tetragonal CaAgCoAs₂ (space group I4̄m2, #119), -0.5% biaxial strain in the (001) plane by PBE -> magnetic moment 0.00 μ_B/atom
hexagonal V₃P₂Se₃ (space group P6̄2m, #189) by PBE -> magnetic moment 0.32 μ_B/atom
murashkoite (iron monophosphide), -1% biaxial strain in the (010) plane by PBE -> magnetic moment 0.00 μ_B/atom
orthorhombic WMoFeB₂ (space group Cmmm, #65) by PBE -> magnetic moment 0.34 μ_B/atom
CrTe₂ (chromium ditelluride), two-dimensional structure, -0.8% uniaxial strain along a shortest lattice vector by r2SCAN -> magnetic moment 0.84 μ_B/atom
trigonal Fe₃Co₂Mn (space group P3̄m1, #164), -1% biaxial strain in the (10-10) plane by LDA -> magnetic moment 2.02 μ_B/atom
orthorhombic MnFe₂Co₂ (space group Fmmm, #69), +2.25% biaxial strain in the (001) plane by PBE -> magnetic moment 2.07 μ_B/atom
L10 NiFe (space group P4/mmm, #123), +1.5% uniaxial strain along [001], other dimensions held by LAK -> magnetic moment 1.81 μ_B/atom; vs experimental value: unstrained Fe0.5Ni0.5 (alloy, Fm-3m): saturation moment per atom = 1.69 μB (experimental value quoted from Swartzendruber et al.)
monoclinic Co₃Ni₄Ag (space group P2/m, #10) by revTPSS -> magnetic moment 0.99 μ_B/atom
hexagonal Rb₄CuPBr₃ (space group P6̄m2, #187), at 2 GPa by PBE -> magnetic moment 0.01 μ_B/atom
tetragonal FeMn₂CSn (space group P4/mmm, #123), at 2 GPa by r2SCAN -> magnetic moment 1.79 μ_B/atom
monoclinic NiPS₃ (nickel phosphorus trisulfide) (space group C2/m, #12), +3.6% uniaxial strain along [010] by LDA (remark: not the ground state) -> magnetic moment 0.00 μ_B/atom
ilmenite TiFeO₃, +2% biaxial strain in the (0001) plane by vdW-DF-C09 -> magnetic moment 0.80 μ_B/atom
VS₂ (vanadium disulfide), two-dimensional structure, +3% uniaxial strain in its plane, at right angles to a shortest lattice vector by LDA -> magnetic moment 0.22 μ_B/atom
BaFeHfO4 (space group I4mm) by LDA -> magnetic moment 0.35 μ_B/atom
orthorhombic Na₂MnCoO₃ (space group P2₁2₁2₁, #19) by PBE+U -> magnetic moment 0.00 μ_B/atom
CuSn2GeO4 (space group Cm) by r2SCAN -> magnetic moment 0.12 μ_B/atom
orthorhombic CoNiCu₂ (space group Cmmm, #65) by PBE -> magnetic moment 0.51 μ_B/atom
orthorhombic Mn₃PtPdNi (space group Pmm2, #25) by revPBE (remark: not the ground state) -> magnetic moment 2.23 μ_B/atom
hexagonal Ru₂Co₃Al₅ (space group P6̄m2, #187) by PBE -> magnetic moment 0.19 μ_B/atom
cubic RuNi₂Ge (space group Fm3̄m, #225), on the lattice of RuNi2Sn by PBE -> magnetic moment 0.33 μ_B/atom
monoclinic InCrBr₃ (space group P2₁/c, #14), -1% biaxial strain in the (001) plane by LDA -> magnetic moment 0.80 μ_B/atom
orthorhombic MnTe (manganese telluride) (space group Cmc2₁, #36), +1.5% uniaxial strain along [010], other dimensions held by vdW-DF2 -> magnetic moment 0.00 μ_B/atom
tetragonal CeB₅C (space group P4mm, #99) by PBE -> magnetic moment 0.04 μ_B/atom
tetragonal MnFeGe₄ (space group I422, #97), +2% biaxial strain in the (100) plane by PBEsol -> magnetic moment 0.43 μ_B/atom
orthorhombic Fe₇Pt₈Pd (space group Cmmm, #65) by PBE -> magnetic moment 1.46 μ_B/atom
hexagonal BaVSe₃, +1.5% biaxial strain in the (0001) plane by PBE -> magnetic moment 0.17 μ_B/atom
tetragonal TaVCN (space group P4/mmm, #123) by revPBE -> magnetic moment 0.18 μ_B/atom
cubic Fe₃Ga (space group Fm3̄m, #225), on the lattice of Fe3Si by PBE -> magnetic moment 1.43 μ_B/atom
monoclinic Fe₆Co₂PtNi₃ (space group Pm, #6), +2.4% biaxial strain in the (001) plane, other dimensions held by PBE -> magnetic moment 1.81 μ_B/atom
monoclinic MnCl₂ (manganese(II) chloride) (space group C2/m, #12), on the lattice of MnBr2 by LDA -> magnetic moment 0.00 μ_B/atom
cubic ScNiSb (space group F4̄3m, #216), on the lattice of YNiSb by PBE -> magnetic moment 0.00 μ_B/atom